First-principles data

We ran LDA on GeSi₂O₆ (space group C222, No. 21) ((100)-plane biaxial strain: +2%) and found that its calculated bandgap energy is 4.24 eV.
When Ta₃As₅ (tantalum arsenide) (space group Pmmm, No. 47) (at 4 GPa) is calculated with r2SCAN, the D(E) averaged from about 0.2 eV below to about 0.2 eV above E_F is 0.502 states/eV per atom.
When CsSe2O6 (space group Fd-3m) is calculated with r2SCAN, the D(E) averaged from about 0.4 eV below to about 0.4 eV above E_F is 0.065 states/eV per atom.
When Ge₂Ga₂Te₅ (space group P3̄m1, No. 164) ((0001)-plane biaxial strain: -1.2%) is calculated with BLYP, the calculated bandgap energy is 0.00 eV.
Measurements on CuMnO2 (triclinic, magnetically ordered, P-1) at ambient pressure find an ordered moment of 3.05 μB (powder, for Mn, earlier neutron diffraction). When CuMnO₂ (copper manganese oxide) (space group P1̄, No. 2) (at 5 GPa) is calculated with LAK, the orientationally averaged effective hole mass (harmonic average) is 2.277 m0 and the largest atomic spin magnetic moment is 3.654 μB.
We ran PBE on Ga₂PAs (space group P3m1, No. 156) (lattice parameters set to Al₂PAs values) and found that its orientationally averaged effective hole mass (harmonic average) is 0.142 m0.
When La₂SSe₂ (space group P6̄m2, No. 187) ((101̄0)-plane biaxial strain: +1.2%) is calculated with PBE, the c is 9.551 Å, the density ρ is 4.376 g/cc, the mean NN distance is 2.935 Å, the shortest S nearest-neighbour distance is 2.674 Å, the longest S–neighbour distance in the first coordination sphere is 2.676 Å and the out-of-plane strain ε_⊥ for the (101̄0) orientation is -1.265 %.
When α-cobalt is calculated with r2SCAN, the lowest ω_opt(Γ) (< 0 if imaginary) is -286.6 cm-1.
We ran HSE06@PBE on Sn₂Ge₂SeTe₃ (space group Cm, No. 8) (under uniaxial strain of +1.5% in the [001] direction) and found that its calculated direct gap E_g,dir is 0.746 eV.
When MgCd2ZnSe4 (space group P1) is calculated with r2SCAN, the density ρ is 4.920 g/cc, the mean NN distance is 2.534 Å, the lattice constant a is 8.416 Å, the b-axis length is 8.443 Å and the c is 8.443 Å.
We ran RPBE on Fe2Co3Pt3 (space group P-4m2) (remark: doubtful: it includes the strain energy of another functional's geometry) and found that its ΔH_f is -0.14 eV/atom.
When InGaS2 (space group R3m) (-1% biaxial strain in the (0001) plane) is calculated with r²SCAN+D4, the calculated direct gap E_g,dir is 1.597 eV.